orthorhombic SiP [Cmc21]
functional: r2SCAN+rVV10
mass per unit volume: 2.36 g/cm^3
decomposition energy (negative if stable): -43 meV atom⁻¹
cohesive energy: 4.35 eV per atom
experimental value: density 2.4 g/cm³ (powder)

Th₂Pd₃Ge₄ (thorium palladium germanide) [Cmcm, No. 63]
functional: PBEsol, quasi-harmonic to first order
mean linear thermal expansivity at 300 K calculated with the PBEsol functional: 12.3 10⁻⁶/K
linear thermal expansivity α averaged from 300 K to 1000 K using the PBEsol functional: 12.6 10⁻⁶/K
Grüneisen γ (PBEsol, 300 K): 2.29
αV BT (300 K, PBEsol): 4.82 MPa/K

Ta₃SbS₄Cl₂ [C2/m, No. 12]
functional: optB86b-vdW
formation enthalpy: -1.11 eV per atom

MgSn₂P₂ (magnesium tin phosphide) [R-3m, No. 166]
functional: HSE06+D3
calculated band gap: 0.00 eV

intermetallic RuBe₃ [P6₃/mmc, No. 194]
functional: r2SCAN
magnetization M: 0.00 μB/atom

LuCd₂InS₄ (lutetium cadmium indium sulfide) [P-3m1, No. 164]
functional: HSE06
calculated minimum direct band gap: 2.02 eV
mass per unit volume: 5.26 g/cm^3
decomposition energy (negative if stable): 72 meV atom⁻¹

intermetallic MgAuGa [F-43m, No. 216]
functional: r2SCAN
mass per unit volume: 8.13 g/cm^3
decomposition energy (negative if stable): 21 meV atom⁻¹
cohesive energy: 3.08 eV per atom
electronic density of states at the Fermi level N(EF): 0.37 per eV per atom

2H-LiTaS2 [P63/mmc]
functional: r2SCAN
electron band mass: 0.54 m_e

LiCl₃ (lithium chloride) [C2/m, No. 12]
functional: r2SCAN+rVV10
formation enthalpy: -1.10 eV per atom

intermetallic TiMoRe₂ [Fm-3m, No. 225]
functional: r2SCAN
solar absorption efficiency of a flat surface: 36 %
plasmonic quality factor −ε1/ε2 at 633 nm: 0.04
reflectivity at 633 nm: 59 %
light transmittance τv of a layer of thickness 10 nm under daylight illumination: 16 %
reflectance contrast between polarisations at 633 nm: 0 points
average interband ε2 from 800 to 2500 nm: 62.2

YV₃B₂ (yttrium vanadium boride) [P6/mmm, No. 191]
functional: PBEsol
calculated band gap: 0.00 eV

LaBa₂Te₂I₃ [Pbam, No. 55]
functional: r2SCAN
magnetization M: 0.00 μB/atom

YSeS [P4/nmm, No. 129]
functional: r2SCAN+rVV10
formation enthalpy: -1.93 eV per atom

V3Fe3C [Fd-3m]
functional: r2SCAN
formation enthalpy: -0.21 eV per atom

LaSrO₂Br [Cmcm, No. 63]
functional: HSE06
calculated minimum direct band gap: 4.49 eV
mass per unit volume: 4.85 g/cm^3
decomposition energy (negative if stable): 18 meV atom⁻¹

K₂BrClF₂ [I4mm, No. 107]
functional: r2SCAN+rVV10
formation enthalpy: -1.96 eV per atom

Sr₂WO₅ (strontium tungsten oxide) [C2/c, No. 15], spin-restricted
functional: r2SCAN
mass per unit volume: 6.72 g/cm^3
cohesive energy: 6.19 eV per atom

LiCuSnSe3 [Cm]
functional: a calculation of effective masses (r2SCAN on HSE06's structure, without spin-orbit coupling)
direction-averaged hole mass: 0.76 m_e
electron effective mass for density of states calculations: 0.15 m_e
smallest principal value of the conduction-band effective mass tensor: 0.12 m_e
maximum directional electron effective mass: 0.27 m_e
splitting between the lowest and next conduction bands at the conduction band minimum: 2.16 eV
m*_DOS,h: 2.45 m_e

intermetallic Li₅Tl₂ [R-3m, No. 166]
functional: r2SCAN
ω_log (r2SCAN): 9.8 meV
r2SCAN London penetration depth λL in the clean limit: 43 nm
ξ0 (clean limit, r2SCAN): 568 nm
relative width of the superconducting gap distribution on the Fermi surface (r2SCAN functional): 30 %
λ⟨ω²⟩ (r2SCAN): 241 meV²
μ₀H_c(0 K): 11 mT

CrB-type TaB
functional: PBEsol
resistivity ρ at 300 K: 8.6 μΩ·cm
experimental value: resistivity 100 μΩ cm (rhombic)

intermetallic Mg₆PdAl₂ [P-62m, No. 189], compare: mixture
functional: PBEsol
PBEsol equilibrium volume: 19.34 Å^3/atom
formation energy calculated with the PBEsol functional: -0.179 eV per atom

LiPtH2 [R-3m]
functional: phonons alone in r2SCAN, at 300 K
electron MFP at 300 K from r²SCAN: 33.7 nm

VO₄Cl [P1, No. 1], spin-restricted
functional: r2SCAN+rVV10
calculated minimum direct band gap: 1.42 eV

BeAs (beryllium arsenide) [P4/nmm, No. 129]
functional: r2SCAN+rVV10, from the optical spectrum
Drude plasma frequency: 6.86 eV

NH₄BF₄ [F-43m, No. 216]
functional: the Bethe-Salpeter equation for an X-ray absorption spectrum (on r2SCAN's bands)
BSE-calculated cross-section σ at the first peak of the boron K-edge NEXAFS spectrum: 19.103 Mb

NaMgF₃ (sodium magnesium fluoride) [Pnma, No. 62]
functional: r2SCAN+rVV10
mean atomic volume: 11.0 Å^3/atom
experimental value: volume 11.21 Å³/atom (200 K, diffraction)

Pb2(CN2)S [R-3m]
functional: r2SCAN+rVV10
remark: without LO-TO splitting
highest-frequency Γ mode without LO–TO splitting: 1986 cm-1

SiSeS [Pna2₁, No. 33]
functional: r2SCAN+rVV10
shear modulus: 22.5 GPa
elastic modulus: 53.7 GPa

RbTl3(TeO3)2 [C2]
functional: r2SCAN+rVV10
mass per unit volume: 7.10 g/cm^3
decomposition energy (negative if stable): 13 meV atom⁻¹
cohesive energy: 3.67 eV per atom

KSnSb (potassium tin antimonide) [R-3m, No. 166]
functional: HSE06
calculated band gap: 0.85 eV
experimental value: KSnSb (P63mc): optical gap 0.54 eV (from a Tauc plot for an indirect gap, at an unstated temperature, by diffuse reflectance)

Rb2ZrF6 [P-3m1]
functional: r2SCAN
calculated minimum direct band gap: 7.61 eV

TlMnTe₂ (thallium manganese telluride) [I-4m2, No. 119]
functional: r2SCAN
mass per unit volume: 6.62 g/cm^3
decomposition energy (negative if stable): 96 meV atom⁻¹
cohesive energy: 2.81 eV per atom
electronic density of states at the Fermi level N(EF): 0.36 per eV per atom